Within HSE06@PBE, 3R-WS2 (space group R3m, rhombohedral) is found to have a calculated lowest direct band-gap energy E_dir of 2.508 eV. In experiments on it, the smallest direct gap is 2.06 eV (3R, 77 K, A exciton transition energy, exciton binding not added).
CdB2ZrO6 (space group R-3, rhombohedral) (biaxially strained by +1% in the (0001) plane) was studied in DFT-PBE, where its calculated lowest direct band-gap energy E_dir equals 4.256 eV.
Within DFT-PBEsol, Pb2SSe (space group R-3m, rhombohedral) (at 0.5 GPa) is found to have a calculated lowest direct band-gap energy E_dir of 0.152 eV. Experiment gives PbS0.5Se0.5 (alloy, Fm-3m) at ambient pressure a band gap of 0.33 eV (300 K).
Within RPBE, In2O3 (space group P-3m1, trigonal) is found to have a calculated lowest direct band-gap energy E_dir of 0.577 eV. When In2O3 (cubic, Ia-3) is measured, the band gap is 2.8 eV (direct).
In5P3As2 (space group I-4m2, tetragonal) was studied in DFT-PBEsol, where its calculated lowest direct band-gap energy E_dir equals 0.189 eV. Experiment gives In5P3As2 (alloy, F-43m) a band gap of 0.93 eV (film, 4 K, photoluminescence).
HfSSe (space group P3m1, trigonal) was studied in DFT-HSE06, where its calculated lowest direct band-gap energy E_dir equals 2.390 eV.
Within DFT-PBE, Al3InP2As2 (space group Pmm2, orthorhombic) is found to have a calculated lowest direct band-gap energy E_dir of 1.347 eV.
SnHg4GeSe8 (space group C2, monoclinic) was studied in PBE+rVV10L, where its calculated lowest direct band-gap energy E_dir equals 0.279 eV.
Within HSE06@PBE, Hf3Zr2S3Se7 (space group P3m1) (+1.5% biaxial strain in the (0001) plane) is found to have a calculated lowest direct band-gap energy E_dir of 2.024 eV.
TiZrO4 (space group P2/c, monoclinic) (biaxially strained by -1% in the (010) plane) was studied in DFT-HSE06, where its calculated lowest direct band-gap energy E_dir equals 4.428 eV. As measured, unstrained TiZrO4 (alloy, Pbcn) has a band gap of 3.65 eV (diffuse reflectance at room temperature).
K2NiF4-type SnBa2O4 (biaxially strained by -1.2% in the (001) plane) was studied in DFT (LDA), where its calculated lowest direct band-gap energy E_dir equals 2.751 eV.
NbScO4 (space group P21, monoclinic) was studied in DFT-HSE06, where its calculated lowest direct band-gap energy E_dir equals 4.204 eV. Experiment gives NbScO4 (monoclinic wolframite-type, P2/c) a band gap of 4.8 eV (powder, UV-vis diffuse reflectance).
Within GW (G0W0@PBE), HfZrO3S (space group Pmm2) is found to have a calculated lowest direct band-gap energy E_dir of 2.908 eV.
YSeH (space group P-6m2, hexagonal) was studied in PBE0@PBE, where its calculated lowest direct band-gap energy E_dir equals 3.490 eV.
cubic perovskite TiBaO3 (uniaxially strained by -1% along [001]) was studied in DFT-PBEsol, where its calculated lowest direct band-gap energy E_dir equals 1.856 eV. Measurements on unstrained TiBaO3 (Pm-3m) find a band gap of 3.41 eV (thermal gap from high-temperature equilibrium conductivity (above 600 C), conductivity minimum vs PO2).
Ga2PAs (space group P3m1, trigonal) (biaxially strained by +1.5% in the (0001) plane) was studied in HSE06@PBE, where its calculated lowest direct band-gap energy E_dir equals 1.567 eV. Experiment gives GaP0.5As0.5 (alloy, F-43m) a smallest direct gap of 2.04 eV (polycrystal, 1e+17 carriers per cm³, 300 K, electroreflectance).